Computed values

r2SCAN gives wurtzite aluminium arsenide (P63mc) (lattice fixed to that of GaAs) a compression modulus of 79 GPa. Experiment gives unstrained AlAs (F-43m) a bulk modulus of 74 GPa (X-ray diffraction in a diamond anvil cell). PBE gives TiSiC2 (P3m1) a compression modulus of 175 GPa. PBEsol gives Mg3CdZn2Se6 (P3m1) a compression modulus of 53 GPa. MACE-MPA-0 (machine-learned potential) predicts that Nb2AsP (Imm2) has a compression modulus of 197 GPa. PBE gives ordered AlAs0.5Sb0.5 (P-4m2) (lattice fixed to that of Ga2AsSb) a compression modulus of 55 GPa. PET-OMat-S (machine-learned potential) predicts that Fe2CoNi (P2/m) has a compression modulus of 181 GPa. PBE predicts that HfVO4 (I41md) has a compression modulus of 204 GPa. SevenNet-0 (machine-learned potential) predicts that WVN2 (P-3m1) has a compression modulus of 374 GPa. MACE-MPA-0 (machine-learned potential) gives AgMgAsS3 (Cc) a compression modulus of 35 GPa. SevenNet-l3i5 (machine-learned potential) gives GeHfO3 (Pm-3m) a compression modulus of 171 GPa. MACE-MPA-0 (machine-learned potential) gives SrSnHf2O6 (P4/mmm) a compression modulus of 167 GPa. MACE-MPA-0 (machine-learned potential) gives Sn2HfRuO6 (C2/m) a compression modulus of 174 GPa. MACE-MPA-0 (machine-learned potential) predicts that Hf2VNb3N6 (P3m1) has a compression modulus of 264 GPa. PET-OMAD-S (machine-learned potential) gives ordered Sc0.8In0.2N (R-3m) a compression modulus of 197 GPa. PET-OMAD-S (machine-learned potential) gives CsCl-type CaHg (Pm-3m) a compression modulus of 39 GPa. SevenNet-0 (machine-learned potential) gives CaZn2O3 (P3m1) a compression modulus of 98 GPa. PBEsol+D3(BJ) predicts that LiCuS (F-43m) has a compression modulus of 84 GPa. PET-MAD-S 1.6 (machine-learned potential) predicts that LiBaGaF6 (P-31m) has a compression modulus of 33 GPa. PET-OMat-S (machine-learned potential) predicts that ordered AlAs0.4Sb0.6 (R3m) has a compression modulus of 55 GPa. PET-OMat-S (machine-learned potential) gives PtCd2 (Fm-3m) a compression modulus of 82 GPa. PBEsol predicts that ordered Sn0.25Si0.75 (P3m1) has a compression modulus of 74 GPa. PBE gives Li2TaNbO6 (P4/m) a compression modulus of 147 GPa. PET-OMAD-S (machine-learned potential) predicts that Ga3PAs2 (Imm2) has a compression modulus of 69 GPa. MACE-MPA-0 (machine-learned potential) gives ordered Sr0.5Ca0.5O (Pnma) a compression modulus of 84 GPa. PET-OMat-S (machine-learned potential) predicts that TiWRuCo (P4mm) has a compression modulus of 211 GPa. PBEsol gives β-mercury(II) sulfide (F-43m) a compression modulus of 61 GPa. In experiments on HgS (α (cinnabar), P3121), the bulk modulus is 19.4 GPa (298 K). CHGNet 0.3.0 (machine-learned potential) predicts that MgCd2CuO4 (R3m) has a compression modulus of 93 GPa. PET-OMat-S (machine-learned potential) gives InGaAlN3 (Imm2) a compression modulus of 156 GPa. MACE-MPA-0 (machine-learned potential) gives ScNbN2Cl2 (P-6m2) a compression modulus of 45 GPa. PBEsol gives Al3NiN (Pm-3m) a compression modulus of 156 GPa. PET-OMat-S (machine-learned potential) gives ThCr2Si2 (I4/mmm) a compression modulus of 126 GPa. PET-OMAD-S (machine-learned potential) gives TiPtPd2Ge2 (P2/m) a compression modulus of 161 GPa.